Q: What does LDA+SOC give for a nanosheet of ordered In<sub>0.5</sub>Ga<sub>0.5</sub>Se in No. 186 (4 layers) (remark: doubtful)?
A: The ionization potential (IP) is 5.81 eV.

Task: estimate the PBEsol result for a nanosheet of TiZrSnS<sub>6</sub>.
Answer: ionization potential (IP) 6.34 eV

Q: What does PBE give for the (010) face of SnGe<sub>2</sub>Te<sub>3</sub> in No. 8 (8.5 Å film)?
A: The ionization potential (IP) is 4.47 eV.

Task: estimate the PBE+D3(BJ) result for the (11-20) face of 2H-CuGaO<sub>2</sub> (4.5 Å film).
Answer: ionization potential (IP) 4.66 eV

Task: estimate the HSE06@PBE result for the (001) face of rutile-type SiO<sub>2</sub> (8.1 Å film).
Answer: ionization potential (IP) 8.27 eV
Measurements on SiO2 (amorphous) find an ionisation energy of 9.4 eV.

Q: What does SCAN give for the (010) face of Ga<sub>2</sub>AlPAs<sub>2</sub> in No. 8 (5.9 Å film)?
A: The ionization potential (IP) is 5.49 eV.

Q: What does PBE give for the (100) face of Na<sub>3</sub>PSe<sub>4</sub> in No. 114 (11.1 Å film)?
A: The ionization potential (IP) is 5.41 eV.

Q: What does HSE06 give for the (10-10) face of HfSiO<sub>4</sub> in No. 186 (5.1 Å film)?
A: The ionization potential (IP) is 8.77 eV.

Task: estimate the PBE result for the (100) face of Ge<sub>5</sub>Si in No. 119 (4.0 Å film, hydrogen-capped).
Answer: ionization potential (IP) 4.96 eV

Task: estimate the LDA result for the (11-20) face of ilmenite-type LiAsO<sub>3</sub> (4.8 Å film).
Answer: ionization potential (IP) 7.83 eV

Q: What does LDA give for the (10-10) face of 2H-ZnSe (3.4 Å film)?
A: The ionization potential (IP) is 5.77 eV.
As measured, ZnSe (F-43m) has an ionisation energy of 6.7 eV (approximate).

Task: estimate the PBE result for the (110) face of 3C-GaP (7.8 Å film).
Answer: ionization potential (IP) 5.39 eV
Experiment gives it an ionisation energy of 5.98 eV (single crystal, (110) face, 1x1 surface).

Q: What does PBE+D3 give for a sheet of Zn2PI in R3m (2 layers) (remark: doubtful)?
A: The ionization potential (IP) is 4.44 eV.

Task: estimate the r2SCAN result for the (11-20) surface of In5P3Sb2 in R3m (6.5 Å film).
Answer: ionization potential (IP) 5.16 eV

Task: estimate the PBEsol result for the (11-20) face of MgCdSSe in No. 156 (6.2 Å film).
Answer: ionization potential (IP) 6.01 eV

Task: estimate the PBE result for a (110)-cut slab of Na<sub>2</sub>Te (about 8 Å thick, with K for the outermost Na).
Answer: ionization potential (IP) 3.54 eV

Task: estimate the HSE06@PBE result for a sheet of WSSe in R3m (3 layers) (remark: doubtful).
Answer: ionization potential (IP) 3.72 eV

Task: estimate the rev-vdW-DF2 result for a nanosheet of ordered GeS<sub>0.5</sub>Se<sub>0.5</sub> in No. 11 (3 layers).
Answer: ionization potential (IP) 4.88 eV
Experiment gives GeS0.5Se0.5 (alloy, Pnma) an ionisation energy of 5.6 eV (XPS).

Task: estimate the r2SCAN+D3(BJ) result for a sheet of In4TeSeS2 in Pm (2 layers) (remark: doubtful).
Answer: ionization potential (IP) 5.66 eV

Task: estimate the PBE0@PBE result for a nanosheet of BiSb<sub>3</sub>Se<sub>2</sub>Te<sub>4</sub>.
Answer: ionization potential (IP) 5.48 eV

Q: What does PBE give for the (0001) surface of GdH3O3 in P63/m (3.6 Å film)?
A: The ionization potential (IP) is 5.45 eV.

Task: estimate the rSCAN result for the (11-20) face of brizziite (NaSbO<sub>3</sub>) (10.7 Å film).
Answer: ionization potential (IP) 7.40 eV

Task: estimate the r2SCAN result for the (11-20) face of hexagonal WO<sub>3</sub> in No. 191 (12.4 Å film).
Answer: ionization potential (IP) 7.32 eV

Q: What does PBE give for the (001) face of ordered Ge<sub>0.25</sub>Si<sub>0.75</sub> in No. 10 (6.8 Å film, hydrogen-capped)?
A: The ionization potential (IP) is 4.64 eV.

Task: estimate the PBEsol result for the (10-10) face of ZrSiC<sub>2</sub> in No. 186 (14.2 Å film).
Answer: ionization potential (IP) 3.24 eV

Q: What does LDA give for a sheet of alpha-SnO in P4/nmm (1 layer)?
A: The ionization potential (IP) is 5.77 eV.
Experiment gives SnO (P4/nmm) an ionisation energy of 4.65 eV (film, p-type, measured in air, photoelectron spectroscopy in air).

Q: What does PBEsol give for the (11-20) face of Cd<sub>2</sub>Hg<sub>2</sub>S<sub>3</sub>Se in No. 156 (10.7 Å film)?
A: The ionization potential (IP) is 5.64 eV.

Task: estimate the PBEsol result for the (100) face of ordered Sc<sub>0.6</sub>Al<sub>0.4</sub>N in No. 12 (17.6 Å film).
Answer: ionization potential (IP) 4.05 eV

Q: What does LDA give for a nanosheet of In<sub>3</sub>Al<sub>2</sub>GaS<sub>3</sub>Se<sub>3</sub> (remark: doubtful)?
A: The ionization potential (IP) is 5.95 eV.

Task: estimate the HSE06@PBE result for the (001) face of ordered Ge<sub>0.5</sub>Si<sub>0.5</sub>O<sub>2</sub> in No. 14 (4.7 Å film).
Answer: ionization potential (IP) 9.59 eV

Task: estimate the PBE+D3(BJ) result for a sheet of HfZrSe4 in P21/m (1 layer).
Answer: ionization potential (IP) 5.48 eV

Task: estimate the LDA result for the (110) face of zinc-blende ZnS in No. 216 (7.7 Å film).
Answer: ionization potential (IP) 6.26 eV
Measurements on it find an ionisation energy of 7.5 eV ((110) face, photoemission).